First-principles data

According to r2SCAN meta-GGA, the (010) surface of Al2 B2 N3 P1 [Cm] (4.0-Å-thick slab) (remark: doubtful: it includes the strain energy of another functional's geometry) has a surface energy of 1.25 J/m².
According to PBE+D3(BJ), P substituting for Si in Ge5Si [P3m1] (1 in 4) (remark: doubtful: it includes the strain energy of another functional's geometry) has a substitution energy of 0.37 eV.
According to PBE0@PBE, ordered Mg0.25Cd0.75Te [P3m1] has a calculated widest gap near the Fermi level of 2.318 eV and a calculated gap between filled and empty levels of 2.318 eV.
According to MS2, the (110) surface of ordered PbS0.5Se0.5 [P4/mmm] (6.0-Å-thick slab) has a calculated smallest direct gap of 1.678 eV. In experiments on bulk PbS0.5Se0.5 (alloy, Fm-3m), the band gap is 0.33 eV (300 K).